First-principles data

- K₃InBr₄ (I4/mmm): PBEsol volume 34.8 Å³/atom
- Sr₂Pt₂Al₃ (C2/m): PBEsol volume 21.7 Å³/atom
- Ti2PtSi2 (P4/mbm): r²SCAN+SOC volume 14.7 Å³/atom
- Cs₂CaH₄ (I4/mmm): r2SCAN volume 23.4 Å³/atom
- Al₃AsSb₂ (I-4m2): PET-OMAD-S (machine-learned potential) volume 26.9 Å³/atom
- zinc blende AlN: PBEsol volume 10.5 Å³/atom; vs experiment: AlN (P63mc): volume 10.43 Å³/atom (diffraction)
- Ca₃EuP₂Br₂ (Pm): r2SCAN volume 27.7 Å³/atom
- Ni₂Se₃ (R-3c): r2SCAN volume 17.3 Å³/atom
- Ru12Al2Ga (I4/m): PET-OMat-S (machine-learned potential) volume 13.9 Å³/atom
- ScInSe₂ (R-3m): MACE-MPA-0 (machine-learned potential) volume 25.9 Å³/atom
- MoPt₃ (P6₃/mmc): MACE-MPA-0 (machine-learned potential) volume 15.2 Å³/atom
- FePd₃ (I4/mmm): MEAM (force field) volume 14.2 Å³/atom